Calculated properties

1. L12 Ni3Fe (space group Pm-3m), Pt substituting for Fe, 1 in 8: DFT-PBEsol density of states N(E) averaged over approximately E_F ± 0.4 eV 0.935 states/eV per atom, spin polarization ratio near the Fermi energy -56.01 %, net spin magnetization integrated over the cell 35.1 Bohr magnetons, highest spin magnetic moment among all atomic sites 2.920 Bohr magnetons
2. tetragonal ZnPd₆Ta (space group P4/mmm, no. 123), neutral v(Zn), 32-atom cell, chemical potentials of the pure elements: DFT-r2SCAN defect formation energy 2.65 eV
3. (100)-oriented orthorhombic CaSr₂Ba₃ surface (space group Cmmm, no. 65), 9.9 Å thick: DFT-HSE06 (remark: doubtful) density of states N(E) averaged over approximately E_F ± 0.2 eV 1.050 states/eV per atom
4. rhombohedral FeLa₂LiO₆ (space group R-3, no. 148), neutral v(La), 40-atom cell, chemical potentials of the pure elements: r2SCAN+rVV10 (remark: not the ground state; doubtful: it includes the strain energy of another functional's geometry) defect formation energy 14.11 eV
5. monoclinic ordered Mg₀.₂₅Zn₀.₅Hg₀.₂₅S₀.₂₅Se₀.₇₅ (space group Pm, no. 6): DFT-PBEsol mean separation ⟨d⟩ between magnesium and its 4 closest neighbors 2.544 Å, mean separation ⟨d⟩ between zinc and its 4 closest neighbors 2.427 Å
6. V2CdCl6 (space group C2/m): rVV10 (remark: not the ground state; without LO-TO splitting) highest Γ-point phonon frequency 273 cm^-1
7. monoclinic AlGa₅Sb₆ (space group Pm, no. 6), neutral Ga(Sb) (site 2 of 6), 24-atom cell, chemical potentials of the pure elements: DFT-HSE06 (remark: doubtful: it includes the strain energy of another functional's geometry) defect formation energy 1.79 eV
8. WSb2S (space group C2/m): DFT-r2SCAN closest atom–atom distance 2.377 Å
9. (100)-oriented tetragonal Ga₂ZnCuLa surface (space group I-4m2, no. 119), 6.4 Å thick: BEEF-vdW (remark: doubtful: it includes the strain energy of another functional's geometry) surface energy per unit area 1.18 J/m2
10. (100)-oriented tetragonal CoCdOS surface (space group P4/nmm, no. 129), 11.2 Å thick: DFT-PBEsol electron work function 4.66 eV
11. hexagonal Sn₃Rh₂RuMg₃ (space group P-62m, no. 189): PET-OMat-S (machine-learned potential) VRH shear modulus G 41.55 GPa, Young's modulus (Voigt–Reuss–Hill average) 109.6 GPa, elastic stiffness constant C11 174.7 GPa, elastic stiffness constant C12 102.2 GPa, elastic stiffness constant C13 66.58 GPa, elastic stiffness constant C33 119.7 GPa
12. orthorhombic GaAu (space group Pnma, no. 62): DFT-PBEsol theoretical band gap E_g 0.00 eV; vs observed: band gap = 0 eV (a metal, no gap)
13. cubic PtCa₆O₈ (space group Fm-3m, no. 225): MS0 median optical transition energy 8.714 eV
14. hexagonal Ir₃LuB₂ (space group P6/mmm, no. 191): MS-PBEl density of states N(E) averaged over approximately E_F ± 0.4 eV 0.307 states/eV per atom
15. (100)-oriented tetragonal Pt₄Rh₄V surface (space group I4/mmm, no. 139), 8.1 Å thick: DFT-r2SCAN mean NN distance 2.598 Å, vertical distance between the film's topmost and bottommost nuclei 6.682 Å, closest atom–atom distance 2.525 Å
16. (001)-oriented orthorhombic FeNb₈ surface (space group Fmmm, no. 69), 20.5 Å thick: DFT-HSE06 electron work function 4.75 eV
17. orthorhombic CuLa₂O₄ (space group Cmce, no. 64), Nb(Cu), 1/4 substitution: BLYP density of states N(E) averaged over approximately E_F ± 0.4 eV 0.019 states/eV per atom
18. (100)-oriented tetragonal NiRu₃Y₄ surface (space group I4/mmm, no. 139), 4.7 Å thick: DFT-PBEsol theoretical band gap E_g 0.00 eV
19. M-type TaLuO₄, P(O) (4-fold site), with 3.12% phosphorus: DFT-r2SCAN cell length a 6.942 Å, lattice parameter b 10.93 Å, lattice parameter c 5.046 Å, ⟨d_NN⟩ at the dopant site 2.348 Å, per-atom volume change ΔV/V_0 2.805 %
20. orthorhombic Pd₂P (space group Cmc2₁, no. 36): PET-MAD-S 1.6 (machine-learned potential) average volume per atom 14.6 A^3/atom
21. TlCO₂H, (001) slab, ~9 Å thick, outermost O replaced by S: DFT-PBEsol E_vac − E_VBM 5.89 eV
22. stannite-type ZnCu₂GeTe₄: AM05 (remark: doubtful: it includes the strain energy of another functional's geometry) formation energy per atom -0.03 eV atom⁻¹
23. monoclinic Bi₂ScZr₃La₄Sb₂ (space group C2, no. 5): HSEsol (remark: doubtful: the cell and its end members may not have kept one structure) excess enthalpy over a mechanical mixture of I4mm La₂Sc₂BiSb and I4mm La₂Zr₂BiSb 17.49 meV atom⁻¹
24. monoclinic Ge₇Si₂C₃ (space group Cm, no. 8), neutral Si(Ge) (site 4 of 7), 36-atom supercell: GFN1-xTB (tight binding) density of states N(E) averaged over approximately E_F ± 0.4 eV 0.068 states/eV per atom
25. cubic Ir₂Sc₂O₇ (space group Fd-3m, no. 227), neutral v(O) (next to 4 Sc), 44-atom supercell: DFT-PBEsol density of states N(E) averaged over approximately E_F ± 0.4 eV 0.555 states/eV per atom
26. ordered Sn₀.₅Ge₀.₅Se, freestanding sheet: rVV10 EA 3.47 eV
27. ilmenite-type SnZnO₃ (space group R-3, no. 148), Na(Zn), 1/8 substitution: BEEF-vdW (remark: doubtful: it includes the strain energy of another functional's geometry) energy of substitution 1.22 eV
28. (100)-oriented tetragonal ordered Hg₀.₂Zn₀.₈Te surface (space group I-4m2, no. 119), 6.5 Å thick: HSEsol theoretical band gap E_g 2.06 eV
29. V5BGe3 (space group P63/mcm), Ga substituting for B, 1 in 4: MACE-MPA-0 (machine-learned potential) energy of substitution 1.90 eV
30. tetragonal AlNi₁₂As₃ (space group P4/mmm, no. 123): DFT-PBEsol K_0 210 GPa
31. cubic AlTi₃C (space group Pm-3m, no. 221), Br(C), with 14.3% bromine: DFT-r2SCAN cell length a 4.230 Å, average bond length at the dopant site (6 nearest neighbors) 2.344 Å, per-atom volume change ΔV/V_0 4.616 %
32. tetragonal Mo₈W (space group I4/mmm, no. 139): EAM (force field) minimum optical phonon frequency ω_min at the Γ point (imaginary modes negative) 120.2 cm^-1